Calculated properties

Q: What does r²SCAN give for tetragonal Zn5Dy4Ca (P4/mmm, #123)?
A: The bulk modulus is 59 GPa.

Q: What does r²SCAN give for hexagonal zinc selenide?
A: The bulk modulus is 65 GPa.
Experimentally, ZnSe (F-43m) has a bulk modulus of 61.8 GPa.

Q: What does r²SCAN give for arsenopyrite-type FeAsTe?
A: The bulk modulus is 118 GPa.

Task: estimate the HSE06 result for hexagonal aluminum monotelluride (P6_3/mmc, #194).
Answer: volume 33.9 Å³ per atom

Task: estimate the r²SCAN result for the (110) surface plane of karrooite (magnesium dititanate).
Answer: surface energy 0.88 J/m²

Task: estimate the r²SCAN+DMFT at 600 K with a fixed double counting result for Sc3FeC4 (Immm).
Answer: resistivity's change with a tenth of the assumed scattering rate 83 %

Q: What does r²SCAN give for trigonal Al6Co5 (P-3m1, #164)?
A: The density is 5.62 g/cm³, the energy above competing phases is 65 meV/atom, the cohesive energy is 4.55 eV/atom and the states at Fermi level is 0.45 per eV per atom.

Q: What does Boltzmann equation in r²SCAN+U give for monoclinic cobalt dioxide (C2/m, #12) (remark: without scattering by spins)?
A: The ratio of the lattice thermal conductivity in r2SCAN+U at 300 K in the best direction to that in the worst is 4.48, the lattice thermal conductivity in r2SCAN+U at 300 K in the worst direction is 26.13 W/(m K) and the mean lattice thermal conductivity at 300 K by the Boltzmann equation in r2SCAN+U is 58.44 W/(m K).

Q: What does r²SCAN give for tetragonal Y2LiSi2 (P4/mbm, #127)?
A: The net moment is 0.15 μB per atom.

Task: estimate the r²SCAN result for trigonal Al4TiC4 (P-3m1, #164).
Answer: shear modulus 127 GPa and Young's modulus 312 GPa

Q: What does r²SCAN give for tetragonal Nb4N5 (I4/m, #87)?
A: The spread of the superconducting gap over the Fermi surface in r2SCAN, with any correction for spin-orbit coupling is 75 %, the London penetration depth without defects in r2SCAN, with any correction for spin-orbit coupling is 70 nm, the coherence length without defects in r2SCAN, with any correction for spin-orbit coupling is 14 nm, the product of λ and the phonons' mean square energy in r2SCAN, with any correction for spin-orbit coupling is 993 meV² and the logarithmic mean energy of the phonons that couple in r2SCAN, with any correction for spin-orbit coupling is 6.5 meV.

Q: What does an index that was given by hand give for orthorhombic Ga3PSe3 (Pmn2_1, #31) (gap: HSE06, wavelength: 193, period: 100, width: 30, height: 150) (remark: with an index that was given by hand)?
A: The wire-grid extinction ratio at 193 nm is 20.2 dB, the wire-grid transmittance at 193 nm is 33 %, the film's refractive index n at 193 nm is 1.62 and the film's extinction coefficient k at 193 nm is 2.47.

Q: What does r²SCAN+U give for ZnGa2O4 (Imma)?
A: The density is 6.22 g/cm³ and the energy above competing phases is 57 meV/atom.
Measurements on ZnGa2O4 (Fd-3m) find a density of 6.1544 g/cm³.

Task: estimate the Boltzmann equation in PET-MAD, on a structure that the potential relaxed and DFT didn't result for orthorhombic SnMg2SiN4 (Pmn2_1, #31) (temperature: 300).
Answer: share of the lattice thermal conductivity that is tunnelling between modes at 300 K by the Boltzmann equation in a learned potential 0.37 %, share of the heat-carrying phonons' scattering that is by four-phonon collisions at 300 K by the Boltzmann equation in a learned potential 1.8 %, free path beyond which half of the heat is carried at 300 K by the Boltzmann equation in a learned potential 379.5 nm, lattice thermal conductivity along a at 300 K by the Boltzmann equation in a learned potential 45.19 W/(m K), lattice thermal conductivity along b at 300 K by the Boltzmann equation in a learned potential 36.08 W/(m K) and lattice thermal conductivity along c at 300 K by the Boltzmann equation in a learned potential 44.47 W/(m K)

Q: What does r²SCANh give for monoclinic Ti2Sc2O7 (C2/c, #15)?
A: The net moment is 0.00 μB per atom.

Task: estimate the r²SCAN+rVV10 result for monoclinic Sn2Mg2SbP3 (C2, #5).
Answer: net moment 0.00 μB per atom

Task: estimate the r²SCAN result for hexagonal Rh3LaB2 (P6/mmm, #191).
Answer: volume 13.6 Å³ per atom
Experiment gives it a volume of 13.63 Å³/atom (diffraction).

Task: estimate the Boltzmann equation in r²SCAN+rVV10 result for orthorhombic GaLa3Se6 (Cmc2_1, #36).
Answer: share of the lattice thermal conductivity that is tunnelling between modes at 300 K by the Boltzmann equation in r2SCAN 7.67 %, ratio of the best direction's lattice thermal conductivity to the worst's at 300 K by the Boltzmann equation in r2SCAN 1.26, lattice thermal conductivity in its worst direction at 300 K by the Boltzmann equation in r2SCAN 1.86 W/(m K), mean width of the phonons, as a share of their frequency, at 300 K by the Boltzmann equation in r2SCAN 1.27 % and mean lattice thermal conductivity in r2SCAN with dispersion forces at 300 K 2.14 W/(m K)

Q: What does r²SCAN give for orthorhombic InRuLa3 (Ama2, #40) (spin-paired calculation)?
A: The energy of formation is -0.42 eV per atom.

Task: estimate the r²SCAN result for α-strontium pyrovanadate (P-1, #2).
Answer: net moment 0.00 μB per atom

Task: estimate the r²SCAN+rVV10 result for thallium indium disulfide-III (P6_3/mmc, #194).
Answer: energy of formation -0.72 eV per atom

Task: estimate the r²SCAN result for trigonal Sc4Rb2O7(10-10) surface (P-31m, #162).
Answer: surface energy 0.93 J/m²

Task: estimate the HSE06 result for defect chalcopyrite zinc gallium selenide (I-4, #82).
Answer: volume 24.5 Å³ per atom

Task: estimate the TASK result for orthorhombic In2ZnCu2S5 (C222_1, #20).
Answer: theoretical excess of the least direct gap over the band gap in TASK 0.00 eV

Q: What does r²SCAN give for orthorhombic SnGa3Sr2 (Fmmm, #69)?
A: The width of the hyperbolic range of photon energy is 0.00 eV, the chroma C* is 11, the lightness L* is 76.9, the redness a* is -4, the yellowness b* is 10 and the least plasma energy over polarisations is 2.05 eV.

Q: What does r²SCAN give for CaMg3(CO3)4 (R-3)?
A: The volume is 10.0 Å³ per atom.
When CaMg3(CO3)4 (R32) is measured, the volume is 10.20 Å³/atom (diffraction).

Task: estimate the GGA-PBEsol result for orthorhombic Be4Ru (Cmcm, #63).
Answer: net moment 0.00 μB per atom

Task: estimate the r²SCAN result for orthorhombic FeCaOSe (Pnma, #62) (remark: without LO-TO splitting).
Answer: top optical phonon 587 cm⁻¹

Q: What does r²SCAN give for orthorhombic Hf2YN2(103) surface (Immm, #71)?
A: The work function is 3.08 eV.

Q: What does r²SCAN give for PtAlO4 (Cmmm)?
A: The shear modulus is 113 GPa and the Young's modulus is 293 GPa.

Task: estimate the r²SCAN+U result for the (100) surface of MnSi2O6 (P42/mnm).
Answer: surface energy 1.34 J/m²

Q: What does r²SCAN give for orthorhombic AgCa2Sr (Cmcm, #63)?
A: The root-mean-square Fermi velocity is 4.17 10⁵ m/s, the plasma frequency along a is 3.23 eV, the plasma frequency along b is 3.03 eV and the plasma frequency along c is 3.52 eV.